Calculated properties

GaYN2 (P3m1) was studied in PET-OMAD-S (machine-learned potential), where its bulk elastic modulus equals 131 GPa.

fcc copper was studied in DFT (PBE), where its bulk elastic modulus equals 139 GPa. In the lab, it shows a bulk modulus of 137.1 GPa (300 K, ultrasonic pulse-echo).

rhombohedral antimony selenide (No. 166) was studied in PBE+D3(BJ), where its bulk elastic modulus equals 40 GPa. As measured, Sb2Se3 (Pnma) has a bulk modulus of 30 GPa (powder, pressure-volume equation of state).

In₃GaAl₃P₇ (No. 160) was studied in MACE-MPA-0 (machine-learned potential), where its bulk elastic modulus equals 80 GPa.

C15 ZrV₂ was studied in SevenNet-0 (machine-learned potential), where its bulk elastic modulus equals 138 GPa. In the lab, ZrV2 (Fd-3m) shows a bulk modulus of 135.1 GPa (resonant ultrasound spectroscopy).

MnFe₂Co (No. 47) was studied in MEAM (force field), where its bulk elastic modulus equals 186 GPa.

LiPb₂O₆I (No. 225) was studied in MACE-MPA-0 (machine-learned potential), where its bulk elastic modulus equals 85 GPa.

Within rigid-ion Morse (force field), rutile tin dioxide (No. 136) (started as Imma) is found to have a bulk elastic modulus of 214 GPa. Experiment gives it a bulk modulus of 212.3 GPa (cassiterite (rutile structure), 298 K, adiabatic).